DFT results

[SCC-DFTB (tight binding)] Si: mean atomic volume = 20.3 Å3/atom; vs experiment: volume 20.02 Å³/atom (298 K, diffraction)
[PET-OMat-S (machine-learned potential)] Co3PtSi4 (space group R3): mean atomic volume = 11.8 Å3/atom
[PBE+D3(BJ)] ordered ReS₁.₅Se₀.₅ (space group P3m1): mean atomic volume = 17.3 Å3/atom
[PBE+D3(BJ)] B1 LuS: mean atomic volume = 18.6 Å3/atom; vs experiment: volume 18.85 Å³/atom (diffraction)